When Ba2Au2Zn [C2/m] (+1.6% biaxial strain in the (001) plane) is calculated with PBEsol, the DOS within ~0.2 eV of EF is 0.664 states/eV per atom, the strain energy is 2.315 meV/atom and the mean in-plane stress (negative in compression) is 0.859 GPa.
We ran r²SCAN on hexagonal Ag3AuInNi [P-6m2, No. 187] and found that its DOS within ~0.2 eV of EF is 0.400 states/eV per atom.
We ran PBEsol on tetragonal AuCu2Li [I-4m2, No. 119] ((110) biaxial strain, ε = +1.6%) and found that its DOS within ~0.2 eV of EF is 0.263 states/eV per atom, its Fermi velocity averaged over the Fermi surface is 9.770 10⁵ m/s, its strain energy is 4.210 meV/atom and its mean in-plane stress (negative in compression) is 3.231 GPa.
We ran LDA on monoclinic CdCu2SeSnTe3 [Cm, No. 8] (-3% strain along the [100] axis, no transverse cell relaxation) and found that its DOS within ~0.2 eV of EF is 0.056 states/eV per atom.
When cubic Co6TiW [Fm-3m, No. 225] is calculated with r²SCAN, the DOS within ~0.2 eV of EF is 0.719 states/eV per atom, the GH is 159.2 GPa, the VRH-averaged elastic modulus E is 399.9 GPa, the c11 is 424.0 GPa, the c12 is 197.6 GPa and the c44 is 200.1 GPa.
When orthorhombic FeRe [Pmma, No. 51] is calculated with mBEEF, the DOS within ~0.2 eV of EF is 0.886 states/eV per atom and the Fermi velocity averaged over the Fermi surface is 4.024 10⁵ m/s.
When orthorhombic CoIrRhV [Pmmm, No. 47] ((001) biaxial strain, ε = +0.8%) is calculated with r²SCAN, the DOS within ~0.2 eV of EF is 0.558 states/eV per atom, the Fermi velocity averaged over the Fermi surface is 4.314 10⁵ m/s, the strain energy is 2.611 meV/atom and the mean in-plane stress (negative in compression) is 4.019 GPa.
We ran HSE06 on orthorhombic Cd3S2Se2Sn [Pmm2, No. 25] and found that its DOS within ~0.2 eV of EF is 0.081 states/eV per atom.
We ran optB86b-vdW on tetragonal CHf2N4Ti3 [I4mm, No. 107] ((110) biaxial strain, ε = -3%) and found that its DOS within ~0.2 eV of EF is 0.342 states/eV per atom, its strain energy is 42.67 meV/atom and its mean in-plane stress (negative in compression) is -22.89 GPa.
When tetragonal Ga2LaPt2 [P4/nmm, No. 129] is calculated with HSEsol, the DOS within ~0.2 eV of EF is 0.482 states/eV per atom.
We ran r²SCAN+SOC on cubic CoV [Pm-3m, No. 221] (-1.5% uniaxial deformation along [111]) and found that its DOS within ~0.2 eV of EF is 0.537 states/eV per atom, its largest atomic spin magnetic moment is 1.462 μ_B and its largest absolute orbital contribution to an atom's magnetic moment is 0.038 μ_B.
We ran HSE06 on FeCo3Si2 [C2/m] (at 2.5 GPa) (remark: doubtful) and found that its DOS within ~0.2 eV of EF is 0.094 states/eV per atom, its near-EF spin polarization is 100 % and its largest atomic spin magnetic moment is 3.315 μ_B.
We ran optB86b-vdW on tetragonal CoNi [P4/nmm, No. 129] and found that its DOS within ~0.2 eV of EF is 1.174 states/eV per atom, its Fermi velocity averaged over the Fermi surface is 2.842 10⁵ m/s, its near-EF spin polarization is -72.50 % and its largest atomic spin magnetic moment is 1.602 μ_B. As measured, CoNi (alloy, Fm-3m) has an ordered moment of 1.8 μB (for Co, neutron diffuse scattering).
We ran MS0 on La2NBi [P4/nmm] and found that its DOS within ~0.2 eV of EF is 0.093 states/eV per atom.
We ran HSE06 on tetragonal P4SSc5 [I4/mmm, No. 139] and found that its DOS within ~0.2 eV of EF is 0.154 states/eV per atom.
We ran r²SCAN on Mn3Co [P63/mmc] and found that its DOS within ~0.2 eV of EF is 1.109 states/eV per atom.
We ran PBEsol on Mn2AgSnTe4 [I-42m] and found that its DOS within ~0.2 eV of EF is 0.476 states/eV per atom and its largest atomic spin magnetic moment is 3.880 μ_B.
When tetragonal SiSn [P-4m2, No. 115] is calculated with r²SCAN, the DOS within ~0.2 eV of EF is 0.030 states/eV per atom, the GH is 39.58 GPa, the VRH-averaged elastic modulus E is 98.19 GPa, the c11 is 120.7 GPa, the c12 is 24.48 GPa and the c13 is 42.82 GPa.
We ran PBEsol+U on tetragonal La2O2Ta2TiZn [P-4m2, No. 115] and found that its DOS within ~0.2 eV of EF is 1.373 states/eV per atom.
We ran r²SCAN on BaCdAg2Te2F2 [P4mm] and found that its DOS within ~0.2 eV of EF is 0.167 states/eV per atom.
We ran PBEsol on tetragonal RhTi (+4.5% [100]/[001] shear strain) and found that its DOS within ~0.2 eV of EF is 1.196 states/eV per atom, its Fermi velocity averaged over the Fermi surface is 3.574 10⁵ m/s, its strain energy is 4.683 meV/atom and its τ_shear is 2.521 GPa.
We ran PBEsol on Zr2WRu3Si3 [Amm2] (+1.5% biaxial strain in the (001) plane) and found that its DOS within ~0.2 eV of EF is 0.600 states/eV per atom, its strain energy is 7.377 meV/atom and its mean in-plane stress (negative in compression) is 5.085 GPa.
When rhombohedral Ag3Ca4Ge [R-3m, No. 166] (+1.6% strain along the [11-20] axis, no transverse cell relaxation) is calculated with PBEsol, the DOS within ~0.2 eV of EF is 0.431 states/eV per atom, the strain energy is 1.431 meV/atom and the applied uniaxial stress (σ > 0 for tension) is 1.276 GPa.
When SrAu3Pb [P4/nmm] is calculated with PBEsol, the DOS within ~0.2 eV of EF is 0.405 states/eV per atom, the GH is 12.24 GPa, the VRH-averaged elastic modulus E is 34.60 GPa, the c11 is 66.41 GPa, the c12 is 58.73 GPa and the c13 is 73.70 GPa.